Calculated properties

Within r2SCAN+rVV10, La5Sb2AsN (P4/mmm, #123) is found to have a La–N nearest-neighbor distance of 2.38 angstrom, a La–As nearest-neighbor distance of 2.90 angstrom and a La–Sb nearest-neighbor distance of 3.40 angstrom.
Within r2SCAN+rVV10 shifted to the HSE06 gap, SrCa8As6 (R-3) is found to have a theoretical onset energy in excess of the band gap E_g of 0.55 eV, a threshold energy for direct absorption of 10 per micrometer of 2.75 eV, an optical absorption coefficient for vertical transitions at a wavelength of 589 nm of 0.00 per μm and an ideal solar cell efficiency for a 0.5 μm thick absorber with direct absorption only of 9.6 %.
Within r2SCAN+rVV10, C6H15SSb (P31c, #159) is found to have a 3p-projected electron count per S site in the occupied bands of 4.9 and an occupied S 3p band center relative to the valence band maximum of -0.67 eV.
hafnium gold nitride (Hf3AuN) (Cmcm, #63) was studied in DFT (r2SCAN), where its λ at the reflectance dip equals 670 nm and its dip reflectance equals 48 %.
Within hybrid DFT (HSE06), KMnP2Se7 (P1, #1) is found to have a theoretical band gap E_g of 0.16 eV.
Within DFT (r2SCAN), scandium aluminum nitride (Sc3AlN) (Cmmm, #65) is found to have a modulus of the nitrogen nuclear quadrupole coupling e²Qq/h of 0.208 MHz and a highest zero-field quadrupole resonance frequency of the N nuclei of 0.169 MHz.
In the lab, CoPd3 (alloy, Fm-3m) shows a saturation moment per atom of 0.85 μB (magnetic induction). Within DFT (r2SCAN), the Co-Pd compound CoPd3 (Imm2, #44) is found to have a total magnetic moment per atom of 0.76 μB/atom.
Sr2Ni2In3 (C2/m) was studied in DFT (r2SCAN), where its imaginary dielectric function ε_2 (interband only) at 3 eV equals 9.5 and its imaginary dielectric function ε_2 (interband only) at 5 eV equals 4.9.
LaWO4Br (C2/m, #12) was studied in r2SCAN with spin–orbit coupling, where its magnitude of the valence-band spin splitting equals 0.00 meV, its α (VB spin splitting) equals 0.00 eV Å, its conduction-band spin splitting Δ_c equals 0.00 meV and its conduction-band spin-splitting coefficient α equals 0.00 eV Å.
rubidium copper iridium chloride (Rb2CuIrCl6) (P-3m1, #164) was studied in r2SCAN+rVV10, where its volume equals 24.4 Å³/atom.
Within r2SCAN with spin–orbit coupling, Ba2MgB6O12 (R-3) is found to have a magnitude of the valence-band spin splitting of 0.00 meV, an α (VB spin splitting) of 0.00 eV Å, a conduction-band spin splitting Δ_c of 0.00 meV and a conduction-band spin-splitting coefficient α of 0.00 eV Å.
barium gallium titanium telluride (Ba2GaTiTe5) (Cmc2_1, #36) was studied in r2SCAN+rVV10, where its valence-band separation E_v1 − E_v2 within the VBM spin channel equals 0.00 eV.
Within DFT (r2SCAN), Ta6CrFe5 (Cmmm) is found to have a m(Cr) of -0.12 Bohr magnetons.
Sr4CoSbO8 (Cmmm, #65) was studied in r2SCAN+U, where its 11 component of the elastic stiffness tensor in Voigt notation equals 192 GPa, its 12 component of the elastic stiffness tensor in Voigt notation equals 84.8 GPa, its 13 component of the elastic stiffness tensor in Voigt notation equals 60.4 GPa, its 22 component of the elastic stiffness tensor in Voigt notation equals 247 GPa, its 23 component of the elastic stiffness tensor in Voigt notation equals 87.6 GPa and its 33 component of the elastic stiffness tensor in Voigt notation equals 165 GPa.
cesium vanadium sulfide (CsVS2) (C2/c, #15) was studied in r2SCAN+rVV10 shifted to the HSE06 gap, where its refractive index at 589 nm for light polarized along b equals 2.17, its index of refraction for 589 nm light polarized perpendicular to the bc-plane equals 2.21 and its index of refraction for c-polarized light (589 nm) equals 2.89.
Within DFT (r2SCAN), magnesium iridium hydride (Mg2IrH5) (I4mm, #107) is found to have an enthalpy of formation of -0.43 eV/atom.